Task: estimate the SevenNet-0 (machine-learned potential) result for Fe₂CoPt₃Ni₂ intermetallic [Cmmm, no. 65].
Answer: heat of formation -0.11 eV atom⁻¹

Q: What does DFT-r2SCAN give for NiZnSn₈ intermetallic [C222, no. 21]?
A: The average volume per atom is 24.1 A^3/atom.

Q: What does PET-OMAD-S (machine-learned potential) give for CdZnSSe [P3m1, no. 156]?
A: The heat of formation is -0.64 eV atom⁻¹.

Task: estimate the PBE+D3(BJ) result for Sn2S3Se [Cm].
Answer: average volume per atom 23.2 A^3/atom

Q: What does DFT (LDA) give for westerveldite (FeAs) (remark: doubtful)?
A: The mean density of states in a window of roughly ±0.2 eV centred on E_F is 0.477 states/eV per atom.

Task: estimate the DFT-PBE result for barium calcium lead oxide (BaCa₂PbO) [P4/mmm, no. 123].
Answer: average volume per atom 27.2 A^3/atom

Task: estimate the AM05 result for HfSiO₄ [Ima2, no. 46] (+1% uniaxial strain parallel to [100]).
Answer: electron effective mass 2.03 m_0

Q: What does SevenNet-l3i5 (machine-learned potential) give for beta-PbO2 [P42/mnm]?
A: The lowest zone-center optical phonon frequency (negative if imaginary) is 71.05 1/cm.

Task: estimate the rev-vdW-DF2 result for tungsten chromium oxide (WCrO₆) [P2₁/m, no. 11] ((001) biaxial strain, ε = +2%).
Answer: calculated band gap E_g 1.08 eV

Q: What does GW (G0W0@LDA) give for rhombohedral BaTiO₃ [R3m, no. 160] ((0001)-plane biaxial strain: +2.4%, cell clamped out of plane)?
A: The calculated direct gap E_g,dir is 5.000 eV.
When unstrained BaTiO3 (tetragonal, P4mm) is measured, the smallest direct gap is 3.13 eV (single crystal, 298 K, from k^2 extrapolation, optical absorption edge).

Q: What does DFT-HSE06 give for magnesium zinc oxide (MgZnO₂) [Pmc2₁, no. 26] (+1% uniaxial strain parallel to [100])?
A: The calculated direct gap E_g,dir is 3.842 eV.
Measurements on MgZnO2 (alloy, P63mc) find a band gap of 4.5 eV (film).

Q: What does DFT-PBE give for rhombohedral Al4C3 [R-3m] (-2% uniaxial strain along [0001])?
A: The calculated band gap E_g is 1.28 eV.
Experimentally, unstrained Al4C3 (R-3m) has a band gap of 2.3 eV (single crystal, optical absorption).

Task: estimate the rev-vdW-DF2 result for hafnium platinum silicide (Hf₅Pt₃Si₈) [Pm, no. 6].
Answer: calculated band gap E_g 0.00 eV

Task: estimate the DFT-PBEsol result for Cs₂Pt₃S₂Se₂ [Fmm2, no. 42] (-1.5% uniaxial strain parallel to [100]).
Answer: reciprocal of the direction-averaged inverse hole effective mass 0.999 m_0, energy difference ΔE with respect to the unstrained lattice 0.779 meV atom⁻¹ and uniaxial normal stress (compression negative) -0.588 GPa

Task: estimate the r2SCAN+SOC result for HgIn intermetallic [R3̄m, no. 166] ((0001) biaxial strain, ε = +1.2%).
Answer: calculated band gap E_g 0.00 eV
When unstrained HgIn (R-3m) is measured, the band gap is 0 eV (a metal, no gap).

Q: What does DFT-PBE give for a sheet of InS (-1% biaxial strain in its plane)?
A: The reciprocal of the direction-averaged inverse hole effective mass is 0.601 m_0.